Hf2SnC MAX phase: calculated and measured properties

### Lattice constant a
| source | value | notes |
|---|---|---|
| r²SCAN0 | 3.312 Å | calculated |
| r²SCAN+rVV10 | 3.317 Å | calculated |
| BLYP | 3.398 Å | calculated |
| revPBE+D3 | 3.291 Å | calculated |
| GGA-PBEsol | 3.303 Å | calculated |
| HSEsol | 3.291 Å | calculated |
| PBE0 | 3.316 Å | calculated |
| GGA-PBE | 3.341 Å | calculated |
| DFT-LDA | 3.273 Å | calculated |
| r²SCAN | 3.332 Å | calculated |
| PBE+D3 | 3.303 Å | calculated |
| vdW-DF3-opt2 | 3.328 Å | calculated |
| optB86b-vdW | 3.328 Å | calculated |
| HSE | 3.316 Å | calculated |
| measured | 3.32 Å | - |
| measured | 3.32 Å | - |
| measured | 3.3 Å | - |
| measured | 3.321 Å | 211 MAX phase, hexagonal, powder, 300 K, energy-dispersive synchrotron XRD |

### Thermal expansion at 300 K
| source | value | notes |
|---|---|---|
| GGA-PBEsol | 7.5 10⁻⁶/K | calculated |
| PBEsol, quasi-harmonic to first order | 7.2 10⁻⁶/K | calculated |
| measured | 8.1 10⁻⁶/K | 211 MAX phase, polycrystal, dilatometry |

### Bulk modulus
| source | value | notes |
|---|---|---|
| PBE0 | 148 GPa | calculated |
| GGA-PBE | 137 GPa | calculated |
| DFT-LDA | 158 GPa | calculated |
| HSE | 148 GPa | calculated |
| HSEsol | 157 GPa | calculated |
| r²SCAN | 147 GPa | calculated |
| optB88-vdW | 143 GPa | calculated |
| GGA-PBEsol | 149 GPa | calculated |
| PET-MAD, Reuss's bound at 300 K, on a structure that the potential relaxed and DFT didn't | 117 GPa | calculated |
| vdW-DF3-opt2 | 147 GPa | calculated |
| BLYP | 123 GPa | calculated |
| r²SCANh | 151 GPa | calculated |
| rVV10 | 137 GPa | calculated |
| HSE06+D3 | 163 GPa | calculated |
| measured | 169 GPa | 211 MAX phase, hexagonal, powder, 300 K, high-pressure energy-dispersive XRD in DAC |

### Lattice constant c
| source | value | notes |
|---|---|---|
| HSE06+D3 | 14.39 Å | calculated |
| vdW-DF2 | 14.66 Å | calculated |
| optB86b-vdW | 14.36 Å | calculated |
| revPBE | 14.63 Å | calculated |
| r²SCANh | 14.51 Å | calculated |
| PBE0 | 14.52 Å | calculated |
| HSE | 14.55 Å | calculated |
| GGA-PBE | 14.49 Å | calculated |
| GGA-PBEsol | 14.35 Å | calculated |
| r²SCAN | 14.38 Å | calculated |
| rev-vdW-DF2 | 14.36 Å | calculated |
| DFT-LDA | 14.26 Å | calculated |
| B3LYP | 14.55 Å | calculated |
| MS2 | 14.42 Å | calculated |
| measured | 14.37 Å | 211 MAX phase, hexagonal, powder, 300 K, energy-dispersive synchrotron XRD |
| measured | 14.4 Å | - |
| measured | 14.39 Å | 211 MAX phase |

### Young's modulus
| source | value | notes |
|---|---|---|
| DFT-LDA | 241 GPa | calculated |
| GGA-PBEsol | 231 GPa | calculated |
| LAK | 231 GPa | calculated |
| HSE | 229 GPa | calculated |
| GGA-PBE | 212 GPa | calculated |
| BEEF-vdW | 216 GPa | calculated |
| B3LYP | 195 GPa | calculated |
| optB86b-vdW | 225 GPa | calculated |
| r²SCAN+rVV10 | 238 GPa | calculated |
| revPBE | 205 GPa | calculated |
| r²SCAN | 232 GPa | calculated |
| rVV10 | 207 GPa | calculated |
| BLYP | 187 GPa | calculated |
| PBE0 | 223 GPa | calculated |
| measured | 237 GPa | 211 MAX phase |

### Density
| source | value | notes |
|---|---|---|
| r²SCAN+rVV10 | 11.8 g/cm³ | calculated |
| GGA-PBE | 11.54 g/cm³ | calculated |
| r²SCAN | 11.69 g/cm³ | calculated |
| GGA-PBEsol | 11.94 g/cm³ | calculated |
| measured | 11.8 g/cm³ | theoretical density from lattice parameters |